zinc telluride ZnTe | PBEsol (remark: doubtful) | bulk modulus B0 54 GPa [experiment: bulk modulus = 51 GPa (zincblende)]
ordered Cd0.25Zn0.75O (space group Amm2) | MACE-MPA-0 (machine-learned potential) (remark: without LO-TO splitting) | ω_max(Γ) 515 cm^-1
TiHfSi4 (space group F222) | MACE-MPA-0 (machine-learned potential) | formation energy -0.49 eV per atom
ZrNb2MoN4 (space group P2/m) | MACE-MPA-0 (machine-learned potential) | min. optical phonon freq. at Γ (imag. as negative) 20.29 cm^-1
hafnium niobium nitride HfNbN2 (space group P-6m2) | PET-OMAD-S (machine-learned potential) | mean atomic volume 10.9 Å^3/atom
cadmium mercury zinc telluride Cd2Hg3ZnTe6 (space group P3m1), P3m1 ordering, 10% unlike pairs | PBEsol+D3 (remark: doubtful: it includes the strain energy of another functional's geometry) | energy per atom referenced to the P3m1-ordered phase with 20% unlike pairs 0.459 meV per atom
sodium beryllium arsenide NaBeAs (space group F-43m) | PBE | min. optical phonon freq. at Γ (imag. as negative) 233.6 cm^-1 | mean clamped-ion dielectric constant 9.974 | long-wavelength index of refraction (isotropic average) 3.158 | linear birefringence (e-ray index minus o-ray index) 0.000
ordered Ga0.5Al0.5N (space group C2) | PET-OMat-S (machine-learned potential) | formation energy -0.79 eV per atom
gallium aluminum arsenide Ga2AlAs3 (space group P3m1) | PBEsol | min. optical phonon freq. at Γ (imag. as negative) 53.90 cm^-1
CoPdFe intermetallic (space group I4mm) | PBE | total magnetic moment per atom 1.64 μ_B/atom
ZrCl4 (space group P2/c) | MACE-MPA-0+D3(BJ) (machine-learned potential) | mean atomic volume 28.4 Å^3/atom [experiment: volume = 27.82 Å³/atom (diffraction)]
cementite (Fe3C) (space group Pnma), uniaxially strained by +2% along [001], zero transverse strain | RPBE | DOS within ~0.4 eV of EF 0.821 states/eV per atom | spin polarization near the Fermi level -29.78 % | largest local magnetic moment (spin contribution) 2.052 μ_B
Nb3Mo2CN4 (space group Amm2), (001) in-plane biaxial strain of +1.5% | PBE | cell parameter a 2.897 Å | unit cell dimension b 2.983 Å | lattice parameter c 25.22 Å | ρ 8.207 g/cc | mean nearest-neighbor separation 2.224 Å | shortest center-to-vertex distance in the Mo coordination polyhedron 2.202 Å
nickel indium germanide Ni2InGe (space group Fm-3m) | MACE-MPA-0 (machine-learned potential) (remark: doubtful: the cell is unstable against strain in DFT) | C11 121.6 GPa | C12 111.0 GPa | C44 -92.12 GPa
beta-SiC | PBE (remark: doubtful: it includes the strain energy of another functional's geometry) | formation energy -0.27 eV per atom [experiment: formation enthalpy = -62.7 kJ/mol (3C, 298 K)]
Al2PAs (space group P-4m2) | GW (G₀W₀@PBE) | calculated energy gap 2.09 eV
Co2AgAl intermetallic (space group P-6m2) | WC | formation energy 0.13 eV per atom
SiP2O7 (space group P63/m) | HSE06@PBE | calculated energy gap 8.13 eV
SiO2 (space group P6222), +2% uniaxial strain along [11-20] | GLLB-SC | calculated minimum direct energy gap 9.730 eV [experiment: unstrained SiO2 (P42/mnm): optical gap = 8.75 eV (single crystal, 290 K, optical absorption threshold)]
ordered Cd0.5Zn0.5S (space group Cm), strained +3.6% in shear between [100] and [010] | PBEsol | mh* (harmonic average over directions) 0.384 m0 | total energy per atom referenced to zero strain 1.847 meV per atom | τ_shear 0.745 GPa
gallium phosphide GaP (space group P-6m2) | GFN1-xTB (tight binding) | total energy per atom referenced to the wurtzite (B4) structure 494.4 meV per atom
WSSe (space group P-3m1) | GW (G₀W₀@PBE) (remark: doubtful) | calculated energy gap 0.00 eV [experiment: WSSe (P3m1): optical gap = 1.89 eV (film, 1 layer, 4 K, reflectance contrast and photoluminescence)]
ordered Sn0.25Ge0.625Si0.125 (space group P3m1) | PBEsol | mean atomic volume 25.3 Å^3/atom
Fe2Re intermetallic (space group P63/mmc) | PBEsol | total magnetic moment per atom 0.68 μ_B/atom
ordered W0.5Mo0.5S0.5Se1.5 (space group P3m1), ε_[11-20] = +2%, uniaxial | LDA | me* 0.72 m0
lead lanthanum aluminum oxide PbLaAlO4 (space group I4mm) | PBEsol (remark: without LO-TO splitting) | ω_max(Γ) 643 cm^-1
RuCuAl2 (space group P4/mmm) | PBEsol | formation energy -0.51 eV per atom
Th2Ag (space group I4/mcm) | r2SCAN | DOS within ~0.2 eV of EF 1.198 states/eV per atom
trigonal IrTe2 | r²SCAN+rVV10 | total density of states (TDOS) at EF 0.567 states/eV per atom | mean magnitude of the group velocity on the Fermi surface 5.940 10⁵ m/s
FeCo7 intermetallic (space group Cmm2) | PBE | formation energy 0.01 eV per atom
Al6TeO12 (space group R-3) | MS2 | me* 0.52 m0
MnSO4 (space group Cmcm), +1.5% biaxial strain in the (100) plane | PBE+U | largest local magnetic moment (spin contribution) 4.566 μ_B [experiment: unstrained MnSO4 (orthorhombic, Cmcm): ordered moment = 4.8 μB (for Mn, 4.2 K)]